Simulation summary

## Os4Si3 (osmium silicide) [Pnma]
DFT-PBEsol results
modulus of elasticity in shear: 129 GPa
tensile modulus: 339 GPa

## Ti4MoCN4 [I4/mmm]
DFT-PBEsol results
K0: 312 GPa

## HfMoTeSe3 [P-3m1]
rev-vdW-DF2 results
net magnetization: 0.00 μ_B/atom

## spinel zinc indate [Fd-3m]
DFT-HSE06 results
theoretical bandgap energy: 2.98 eV

## thallium monosulfide (331) surface [Fm-3m]
DFT-r2SCAN results
E_vac − EF: 4.43 eV

## Bi2O3 [Iba2]
DFT-HSE06 results
net magnetization: 0.00 μ_B/atom

## TiTaIr2GeAs [P-4m2], temperature: 300
Boltzmann equation in PET-MAD, on a structure that the potential relaxed and DFT didn't results
relative weight of the Wigner coherence term in κ_lat at room temperature (BTE with an ML interatomic potential): 0.38 %
relative weight of the four-phonon channel in the scattering of phonons that carry heat, from MLIP-based Boltzmann transport at room temperature: 3.8 %
phonon mean free path at which the normalized cumulative κL reaches 0.5 (BTE with an MLFF, T = 300 K): 59.8 nm
300 K lattice thermal conductivity (LTC) along a from the Peierls–Boltzmann equation using a machine-learned potential: 17.41 W/(m·K)
phononic thermal conductivity κph parallel to the crystallographic b axis at room temperature from the BTE with a machine learning potential (MLP): 17.41 W/(m·K)
κph ∥ c (300 K, BTE, ML potential): 12.67 W/(m·K)

## BHSe [P63mc]
HSE06+D3 results
E_f: -0.19 eV atom⁻¹

## Zn3Ti4Mo3O20 (zinc titanium molybdenum oxide) [P2/c]
HSE06, on the structure from r2SCANh results
high-frequency dielectric constant (HSE06): 5.30

## Ca2AgN (calcium silver nitride) [P-1]
DFT-r2SCAN results
net magnetization: 0.00 μ_B/atom

## DyCu2Al3 intermetallic [P6/mmm]
DFT-r2SCAN results
modulus of elasticity in shear: 79 GPa
tensile modulus: 191 GPa

## AgCd2InS4 [Cm]
r2SCAN+rVV10 results
aa component of the lattice thermal conductivity tensor at room temperature (BTE with r2SCAN force constants): 0.93 W/(m·K)
κ_lat,b (300 K, BTE, r2SCAN): 1.56 W/(m·K)
c-axis κ_lat at room temperature from first-principles Boltzmann transport (r²SCAN): 0.96 W/(m·K)
phonon mean free path at 50% cumulative lattice thermal conductivity at room temperature (BTE, r2SCAN): 7.0 nm
isotopically pure average lattice thermal conductivity at room temperature (r2SCAN, BTE): 1.15 W/(m·K)
proportion of heat-carrying phonon scattering due to four-phonon interactions in an r2SCAN BTE calculation at room temperature: 35.3 %

## Li2Sc2O [Fd-3m]
r2SCAN+rVV10 results
average volume per atom: 20.9 Å^3/atom

## KPdTe (potassium palladium telluride) [Pnma]
DFT-PBEsol results
modulus of elasticity in shear: 9 GPa
tensile modulus: 24 GPa

## CdAs4 (cadmium arsenide) [P41212], temperature: 300, bands: hse06, carriers: holes, doping: 19
perturbation theory (r2SCAN) results
ε∞ (AMSET input): 15.0

## MgTi2Ge2O9 [C2/c]
DD-RSH-CAM with spin-orbit coupling results
theoretical bandgap energy: 5.54 eV

## LiAgBeSiTe4 [I-4], bands: hse06, direction: fastest, kelvin: 300, field: 100, length: 50
ensemble Monte Carlo (on r2SCAN's valleys corrected by HSE06) results
electron mobility parallel to the electric field (Monte Carlo): 160 cm²/Vs

## KTaSb2O6 [Pmm2]
DFT-r2SCAN results
net magnetization: 0.00 μ_B/atom

## Cu3O4 [P4/m], temperature: 300
DFT-HSE06 results
four-phonon scattering rate normalized to the total rate for heat-carrying phonons at room temperature (BTE at the HSE06 level): 7.8 %
phonon mean free path at which the normalized cumulative κL reaches 0.5 (BTE with HSE06, T = 300 K): 71.3 nm

## CrSi2-type tantalum digermanide
DFT-r2SCAN results
average volume per atom: 16.0 Å^3/atom
measured: volume 15.79 Å³/atom (diffraction)

## Sr4Al7Si16 (strontium aluminum silicide) [P-43n]
DFT-r2SCAN results
K0: 74 GPa

## Ca2PtO4 (calcium platinum oxide) [Pbam], temperature: 300
DFT-HSE06 results
κL along c at room temperature (HSE06, phonon BTE): 29.95 W/(m·K)

## BaCaSbI [R3m]
Meep, on r2SCAN with the gap of HSE06 results
ER of the wire-grid polarizer (WGP) at 193 nm: 22.2 dB
wire-grid polarizer transmittance at 193 nm: 28 %

## Y6Ni2Rh intermetallic [Immm]
Meep, on r2SCAN results
ER of the wire-grid polarizer (WGP) at 193 nm: 10.0 dB
wire-grid polarizer transmittance at 193 nm: 24 %

## CuSF (011) surface [P-1]
DFT-r2SCAN results
γ_surf: 0.42 J m-2

## Ba3Mg4Cd2As6 [I4/mmm]
HSE06+D3 results
E_f: -0.99 eV atom⁻¹

## boron trioxide [Cmcm]
DFT-r2SCAN results
net magnetization: 0.00 μ_B/atom

## RbSnGe2As3 [Pnma], temperature: 300, bands: hse06, carriers: holes, doping: 19
strained cells' levels (r2SCAN, without spin-orbit coupling) results
DP constant for holes: 2.0 eV

## Fe8Co3Ni intermetallic [P-3m1], start: PBEsol
G0W0@PBEsol results
excited-electron lifetime at 2 eV from one-shot GW on top of PBEsol: 3.2 fs
electron IMFP at 2 eV from PBEsol-based G0W0: 1.0 nm
hole lifetime at 2 eV (G0W0 on PBEsol): 3.7 fs
inelastic mean free path λh for holes at 2 eV from one-shot GW with a PBEsol starting point: 0.6 nm
electron IMFP at 5 eV from PBEsol-based G0W0: 1.1 nm
majority/minority spin ratio of the hot-electron mean free path at 2 eV from one-shot GW on top of PBEsol: 23.3

## CuBe2AlS4 (copper beryllium aluminum sulfide) [I-4]
DFT-r2SCAN results
mass per unit volume: 3.02 g/cm3
formation energy ΔEcp relative to the most competing phases: 17 meV atom⁻¹
atomization energy per atom: 4.44 eV atom⁻¹

## Cd2Te3O8 (110) surface [C2/c]
DFT-r2SCAN results
γ_surf: 0.36 J m-2

## Sn4As [R-3m]
DFT-r2SCAN results
average volume per atom: 27.0 Å^3/atom